Calculated properties

crystal  space group  case  functional  computed band gap [eV]  measured
CdCl2 (cadmium chloride)  R-3m, rhombohedral  2D sheet, 2 layers thick  LDA (VWN)  3.5  bulk CdCl2 (R-3m): band gap = 6.4 eV (single crystal, near-normal-incidence reflectance)
GeSiN2O  Cm, monoclinic  (010) surface plane, 7.5 Å thick layer  RPBE  1.5  -
NaAgP4Bi2Se12  P1, triclinic  -  GGA-PBEsol  1.7  -
intermetallic FeNiPt2  P4/mmm, tetragonal  -  GGA-PBEsol  0.0  -